First-principles data

ZrGeSi2O8 (P2/m, monoclinic) ((100) plane strained biaxially by +2%) was studied in PET-OMat-S (machine-learned potential), where its strain energy per atom equals 9.459 meV/atom and its mean in-plane stress σ∥ (positive = tensile) equals 7.700 GPa.
NaSr2AsI2 (P-6m2, hexagonal) was studied in GGA-PBEsol, where its elastic stiffness constant C13 equals 11.07 GPa, its elastic stiffness constant C33 equals 52.45 GPa, its elastic stiffness constant C44 equals 7.18 GPa, its Hill-averaged Poisson ratio equals 0.305, its polycrystalline longitudinal elastic wave velocity vl equals 3.091 km/s and its transverse elastic wave velocity in the polycrystal equals 1.638 km/s.
Ti3CoNi4Si4 (Pm, monoclinic) was studied in GGA-PBEsol, where its formation energy from the elements equals -0.8 eV atom⁻¹.
cubic SrTiO3 (Pm-3m, cubic) was studied in GGA-PBE, where its calculated bandgap energy equals 1.8 eV. Experiment gives SrTiO3 (Pm-3m) a band gap of 3.2 eV (powder, photoelectrochemical photocurrent spectrum).
Sn4Se5S3 (Cm) was studied in r2SCAN+D3(BJ), where its electron effective mass m* equals 0.36 m_e.
Within SevenNet-l3i5 (machine-learned potential), Co3Pt2Cu3 (P4mm, tetragonal) ((001) plane strained biaxially by -2%) is found to have a volume per atom of 12 Å^3/atom.
Be2YN2Cl (P-6m2, hexagonal) (+1.6% biaxial strain parallel to (0001), zero out-of-plane strain) was studied in GGA-PBE, where its average nearest-neighbor distance equals 2.035 Å, its minimum first-shell distance around Y equals 2.390 Å and its maximum distance from Y to its first-shell neighbors equals 2.390 Å.
Within GGA-PBEsol, Cs3LuBr6 (Fm-3m) (at 0.5 GPa) (remark: doubtful) is found to have a harmonic mean of the directional hole effective masses of 2.343 m_e.
4H hexagonal Ag was studied in SevenNet-0 (machine-learned potential), where its volume per atom equals 18 Å^3/atom. In the lab, it shows a volume of 18.04 Å³/atom (diffraction).
Within revTPSS, HfZr2Nb2N5 (R3m, rhombohedral) is found to have a D(E) averaged from about 0.2 eV below to about 0.2 eV above EF of 0.351 states/eV per atom.
Within GGA-PBE, ordered Ta0.5Nb0.5Co3 (P-6m2, hexagonal) is found to have a D(E) averaged from about 0.2 eV below to about 0.2 eV above EF of 0.950 states/eV per atom.
Within rVV10, ordered SnGeTe2.25S0.75 (P1, triclinic) (-4.5% [100] uniaxial strain) is found to have a strain energy per atom of 8.247 meV/atom and a uniaxial stress (tension positive) of -1.794 GPa.